Computed values

Compound & Symmetry & Case & Theory & Remark & Result & measured \\
\hline
monoclinic Pd3HgCd3Sn & Pm, No. 6 & (100) plane strained biaxially by +2%, remaining dimensions unchanged & DFT-PBE & - & density of states N(E) averaged over approximately E_F ± 0.2 eV 0.342 states/eV per atom; average in-plane stress (tensile positive) 3.483 GPa & - \\
InGa2ScN4 & P3m1 & +1% uniaxial strain along [0001], other dimensions held & DFT-PBEsol & without LO-TO splitting & highest optical phonon frequency at Γ 669 1/cm & - \\
HFeS2 & Cmcm & at 6 GPa & DFT-PBEsol & doubtful & density of states N(E) averaged over approximately E_F ± 0.2 eV 0.705 states/eV per atom & - \\
trigonal TiSiC2 & P3m1, No. 156 & - & LAK & - & reciprocal of the direction-averaged inverse hole effective mass 1.782 m_e & - \\
orthorhombic Ag4AlVO6 & F222, No. 22 & +3% [010] uniaxial strain & PET-OMat-S (machine-learned potential) & - & ΔE vs. the undeformed cell 1.563 meV/atom; applied uniaxial stress (σ > 0 for tension) 1.463 GPa & - \\
trigonal ZrSnSSe3 & P3m1, No. 156 & (0001)-plane biaxial strain: +1.2% & rev-vdW-DF2 & - & electron effective mass m* 0.43 m_e & - \\
trigonal Ga2InN3 & P-3m1, No. 164 & - & PET-OMat-S+D3(BJ) (machine-learned potential) & - & enthalpy of formation -0.04 eV per atom & - \\
monoclinic AlB3N4 & C2/m, No. 12 & - & DFT-HSE06 & - & theoretical minimum vertical band gap 4.013 eV & - \\
beta-tin elemental silicon & - & - & DFT-PBE & - & density of states N(E) averaged over approximately E_F ± 0.2 eV 0.356 states/eV per atom; average Fermi velocity 12.77 10⁵ m/s; ħω_p (directional average) 10.55 eV; in-plane Drude plasma frequency 10.46 eV; Drude plasma energy ħω_p along the c axis 10.74 eV; mean ρ_0 × λ over crystal directions 6.255 10⁻¹⁶ Ω m² & - \\
trigonal Ga2AlAs3 & P3m1, No. 156 & (0001)-plane biaxial strain: +1.6% & GW (G0W0 from PBE) & - & theoretical band gap E_g 0.86 eV & - \\
pyrite-type palladium diantimonide & - & - & DFT-r2SCAN & - & cell volume per atom 23.1 Å³ per atom & volume 22.45 Å³/atom (diffraction) \\
cubic thallium lead triiodide & Pm-3m, No. 221 & - & DFT (LDA) & - & cell volume per atom 45.9 Å³ per atom & TlPbI3 (Cmcm): volume 40.81 Å³/atom (diffraction) \\
hexagonal beryllium & P63/mmc, No. 194 & - & PET-OMAD-S (machine-learned potential) & - & cell volume per atom 7.8 Å³ per atom & volume 8.11 Å³/atom (diffraction) \\
monoclinic CoNiI4 & C2/m, No. 12 & (100)-plane biaxial strain: +2% & vdW-DF-C09 & - & density of states N(E) averaged over approximately E_F ± 0.2 eV 0.876 states/eV per atom; spin polarization around the Fermi energy 31.70 %; largest on-site spin moment 1.154 Bohr magnetons & - \\
trigonal ordered In0.25Ga0.75S & P3m1, No. 156 & - & PET-OMat-S+D3(BJ) (machine-learned potential) & - & lowest q = 0 optical phonon frequency ν_opt (minus sign if imaginary) 23.60 1/cm & - \\
monoclinic TiTaGeSi3 & C2, No. 5 & at a pressure of 6 GPa & DFT-PBE & - & density of states N(E) averaged over approximately E_F ± 0.2 eV 0.257 states/eV per atom & - \\
anatase-type zirconium(IV) oxide & I41/amd, No. 141 & - & DFT (LDA) & - & cell volume per atom 13.9 Å³ per atom & ZrO2 (P21/c): volume 11.72 Å³/atom (diffraction) \\
orthorhombic PdNiGeSi & Pmm2, No. 25 & - & DFT-PBE & - & density of states N(E) averaged over approximately E_F ± 0.2 eV 0.314 states/eV per atom; average Fermi velocity 6.106 10⁵ m/s & - \\
orthorhombic BaNiSTe & Pmm2, No. 25 & - & DFT-PBEsol & - & density of states N(E) averaged over approximately E_F ± 0.2 eV 0.593 states/eV per atom & - \\
monoclinic MoOsSe2Te2 & P2/m, No. 10 & - & DFT-PBEsol & - & theoretical band gap E_g 0.00 eV & - \\
CuAu-I ordered In0.5Ga0.5As & P-4m2, No. 115 & - & DFT-PBE & - & cell volume per atom 26.6 Å³ per atom & - \\
orthorhombic Sr2BiTaO6 & Pmm2, No. 25 & at a pressure of 4 GPa & DFT-r2SCAN & doubtful & electron effective mass m* 1.31 m_e & - \\
B1 aluminium nitride & - & - & DFT (LDA) & - & theoretical band gap E_g 4.60 eV & AlN (2H, P63mc): band gap 6.2 eV (300 K) \\
orthorhombic sodium lanthanum titanate & Amm2, No. 38 & - & DFT-PBE & doubtful: the cell isn't fully relaxed & enthalpy of formation -3.02 eV per atom & - \\